According to r²SCAN, TbIrGa₃ [Pnma] has a bulk modulus of 108 GPa.

At the r²SCAN level, Sc₁₁Nb₃O₂₄ [P1] shows a bulk modulus of 182 GPa.

At the r²SCAN level, Zn₃Ta₂O₈ [C2/c] shows a bulk modulus of 133 GPa.

At the r²SCAN level, MnFe₄Ga [P3m1] shows a bulk modulus of 141 GPa.

At the r²SCAN level, Ba₃Al₂Ge₃ [Cmcm] shows a bulk modulus of 33 GPa.

At the r²SCAN+rVV10 level, CeScSi [I4/mmm] shows a bulk modulus of 62 GPa.

According to GGA-PBEsol, lautite (CuAsS) [Pnma] has a bulk modulus of 80 GPa.

At the GGA-PBEsol level, Fe₂GeSi [P4/mmm] shows a bulk modulus of 231 GPa.

According to GGA-PBEsol, BaPb3-type yttrium trialuminide has a bulk modulus of 78 GPa.

According to r²SCAN, Tl-2234 (Tl-2234) has a bulk modulus of 107 GPa.

At the r²SCAN+U level, wurtzite manganese monoxide [P6₃mc] shows a bulk modulus of 118 GPa. As measured, MnO (Fm-3m) has a bulk modulus of 149 GPa (300 K, adiabatic).

At the r²SCAN+U level, ferrous titanate (FeTiO₃) [Cc] shows a bulk modulus of 180 GPa. As measured, FeTiO3 (ilmenite, R-3) has a bulk modulus of 177 GPa (K' fixed at 4, high-pressure X-ray diffraction).

According to r²SCAN, PtAu [R3̄m] has a bulk modulus of 210 GPa.

At the r²SCAN+rVV10 level, Cu₂MgSiSe₃S [Pmn2₁] shows a bulk modulus of 72 GPa.

According to r²SCAN, BaCu₂Ge [P6₃/mmc] has a bulk modulus of 59 GPa.

According to r²SCAN, V3SeCl7 [P63mc] has a bulk modulus of 16 GPa.

At the r²SCAN+rVV10 level, MgCd2Se3 [Cmc21] shows a bulk modulus of 53 GPa.

According to GGA-PBEsol, CsCl-type TiBe has a bulk modulus of 132 GPa.

At the r²SCAN level, LiNi2P2 [I4/mmm] shows a bulk modulus of 132 GPa.

According to r²SCAN, Y₁₂Cu₅In [Immm] has a bulk modulus of 56 GPa.

According to r²SCAN+rVV10, CaMg₂Bi₂ [P3̄m1] has a bulk modulus of 40 GPa. Experimentally, CaMg2Bi2 (P-3m1) has a bulk modulus of 36 GPa (resonant ultrasound spectroscopy).

At the r²SCAN+rVV10 level, AgAlGeSe₄ [I4̄] shows a bulk modulus of 40 GPa.

At the r²SCAN level, aluminium chloride (AlCl₃) [C2/m] shows a bulk modulus of 17 GPa.

At the r²SCAN+rVV10 level, TiSn₂S₄ [Pbam] shows a bulk modulus of 25 GPa.

According to r²SCAN, Cu₂Au₆Ga [P4₂/mnm] has a bulk modulus of 150 GPa.

At the r²SCAN+rVV10 level, SrPbO₂ [P2₁/m] shows a bulk modulus of 79 GPa.

According to r²SCAN, Ta₆CN₂ [P3̄1m] has a bulk modulus of 296 GPa.

According to r²SCAN, AgSc5S8 [C2/m] has a bulk modulus of 70 GPa.

According to r²SCAN+rVV10, chromyl fluoride (CrO₂F₂) [P2₁/c] has a bulk modulus of 21 GPa.

At the r²SCAN level, VBO₄ [I4̄] shows a bulk modulus of 20 GPa.

According to r²SCAN, Ta2MnB2 [P4/mbm] has a bulk modulus of 257 GPa.

According to r²SCAN, La₃Rh₆Sb₅ [Pmmn] has a bulk modulus of 105 GPa.